MgAgGaS₃ (Cm)
functional: DFT (r2SCAN)
cell volume per atom: 22 Å³/atom

Sr₃V₂O₈ (R3̄m)
functional: r2SCAN+D3(BJ)-ATM
enthalpy of formation: -3.2 eV atom⁻¹

PdSb₂ (Pnnm), -1.2% uniaxial strain along [010]
functional: DFT (r2SCAN)
cell volume per atom: 24 Å³/atom
observed: unstrained PdSb2 (Pa-3): volume = 22.51 Å³/atom (diffraction)

Pb₃Ge₃S₂Se₂Te₂ (Cm)
functional: evGW0@r2SCAN
calculated band gap Eg: 0.8 eV

CuMgAs (P6₃mc)
functional: DFT (r2SCAN)
remark: without LO-TO splitting
ω_max(Γ): 309 1/cm

Na₂Li₂HfO₄ (C2/m)
functional: DFT (r2SCAN)
a-axis length: 10.94 Å
cell length b: 3.198 Å
c-axis lattice parameter: 7.749 Å
mass per unit volume: 4.688 g/cm³
mean distance to the closest neighbouring atom: 2.043 Å
∠(a, c) of the conventional cell: 127.8 °

Ca₃Al₂GaSi₂NbO₁₄ (C2)
functional: r2SCAN+D3(BJ)
mean electronic dielectric constant ε∞: 3.222
directionally averaged long-wavelength refractive index: 1.795

Sn₅GeSi₄C₂ (Cm), +2% biaxial strain in the (001) plane
functional: DFT (PBEsol)
frequency of the lowest Γ-point optical mode (negative values denote imaginary frequencies): 55.38 1/cm

TaPtS₃Se (P3m1)
functional: DFT (LDA)
calculated band gap Eg: 0.0 eV

Lu₂Nb₂S₃O₅ (P1)
functional: DFT (r2SCAN)
remark: doubtful: the cell and its end members may not have kept one structure
formation energy referenced to the C2/c phases of LuNbO₄ and LuNbS₄: 117.6 meV/atom

NbRuCo₂ (P4/mmm), on the lattice of VRuCo2
functional: PET-OMat-S (machine-learned potential)
remark: without LO-TO splitting
ω_max(Γ): 304 1/cm

Mg₃Rh₃Ge (R3̄m)
functional: mBEEF
enthalpy of formation: -0.7 eV atom⁻¹